Computed values

## Ga23Si2As12P11 (P3m1)
HSE06 results
calculated band gap: 1.35 eV

## rhombohedral KGdO$_2$ (potassium gadolinium oxide) (R$\bar{3}$m)
HSE06 results
calculated band gap: 5.36 eV

## monoclinic MoSeS (Cm)
HSE06 results
calculated band gap: 1.57 eV
lab value: MoSeS (P3m1): optical gap 1.78 eV (film, 1 layer, 0 K, photoluminescence of the neutral exciton)

## orthorhombic ordered WSe$_{0.5}$S$_{1.5}$ (Pnma)
HSE06 results
calculated band gap: 1.71 eV

## Sr3Ca3CuNi4O15 (C2)
HSE06 results
calculated band gap: 2.01 eV

## orthorhombic Ag$_3$PSe$_4$ (Pmn2$_1$)
DD-RSH-CAM with spin-orbit coupling results
calculated band gap: 1.67 eV

## BaHgTe2 (I4/mcm)
G0W0 with spin-orbit coupling results
calculated band gap: 1.04 eV

## tetragonal ordered Na$_{0.5}$Li$_{0.5}$GdMgSiO$_4$F$_2$ (I4$_1$/acd)
HSE06 results
calculated band gap: 6.43 eV

## orthorhombic HgIn$_4$Ge$_4$Si$_5$As$_6$ (Pmn2$_1$)
HSE06 results
calculated band gap: 0.00 eV

## tetragonal Hf$_2$O$_3$Se (P4/nmm)
HSE06 results
calculated band gap: 2.65 eV

## triclinic Li$_2$Ca$_6$YMg$_2$Co$_4$MnSi$_8$O$_{32}$ (P1)
HSE06 results
calculated band gap: 1.32 eV

## triclinic Bi$_6$As$_{10}$O$_{23}$ (P1)
r2SCAN results
calculated band gap: 2.72 eV

## hexagonal MnTe
HSE06 results
calculated band gap: 1.35 eV
lab value: band gap 1.3 eV (NiAs type)

## tungstenite (WS$_2$) (P6$_3$/mmc)
G0W0 with spin-orbit coupling results
calculated band gap: 1.50 eV
lab value: band gap 1.4 eV (layered van der Waals crystal, 300 K, ionic liquid-gated ambipolar transistor transfer curves)

## hexagonal Ta$_4$HgC$_2$PS$_2$ (P$\bar{6}$m2)
r2SCAN results
calculated band gap: 0.00 eV

## triclinic KMnS$_2$ (potassium manganese sulfide) (P$\bar{1}$)
HSE06 results
calculated band gap: 1.90 eV

## Laves phase Mg$_2$Ir$_3$Si
r2SCAN results
calculated band gap: 0.00 eV

## orthorhombic Al$_4$Mo$_5$ReN$_{12}$ (aluminum molybdenum rhenium nitride) (Amm2)
PBEsol results
calculated band gap: 0.00 eV

## Sc6HfNb5O24 (P-1)
HSE06 results
calculated band gap: 4.79 eV

## spinel MgIn$_2$O$_4$ (Fd$\bar{3}$m)
HSE06 results
calculated band gap: 3.54 eV

## orthorhombic Bi$_2$MgO$_6$ (bismuth magnesium oxide) (Pbcn)
r2SCAN results
calculated band gap: 0.34 eV
lab value: Bi2MgO6 (phase not stated): band gap 1.8 eV (approximate, n-type conductor)

## monoclinic BaMo$_2$O$_5$F$_4$ (P2$_1$)
HSE06+D3 results
calculated band gap: 3.77 eV

## monoclinic ordered GeSe$_{0.8}$S$_{0.2}$ (Cm)
r2SCAN results
calculated band gap: 0.39 eV

## monoclinic ReN$_2$ (rhenium nitride) (P2$_1$/c)
r2SCAN results
calculated band gap: 0.00 eV

## monoclinic ordered Sn$_{0.1}$Ge$_{0.7}$Si$_{0.2}$ (P2$_1$)
HSE06 results
calculated band gap: 0.62 eV

## orthorhombic Nd$_4$PoTe$_5$ (Pmc2$_1$)
r2SCAN+rVV10 results
remark: 4f levels left out
calculated band gap: 0.13 eV

## orthorhombic Sr$_{15}$In$_2$Sn$_{15}$O$_{32}$ (strontium indium tin oxide) (Amm2)
HSE06+D3 results
calculated band gap: 0.54 eV

## trippkeite (CuAs$_2$O$_4$)
HSE06 results
calculated band gap: 3.55 eV

## spinel ZnIn2O4 (Fd-3m)
HSE06 results
calculated band gap: 2.95 eV

## triclinic AgGaSi$_3$H$_2$Br$_3$ (P$\bar{1}$), start: r²SCAN
GW (G0W0@r2SCAN) results
calculated band gap: 3.17 eV

## hexagonal NaMo$_3$Se$_3$ (sodium molybdenum selenide) (P6$_3$/m)
DD-r2SCANH with spin-orbit coupling results
calculated band gap: 0.24 eV

## Nb2CoAl3 (Pmna)
r2SCAN results
calculated band gap: 0.00 eV